C5H6F6O2 (P1): theory against experiment

Volume: calculated: r2SCAN+rVV10 9.03 Å³/atom | lab: 9.79 Å³/atom (173 K, diffraction)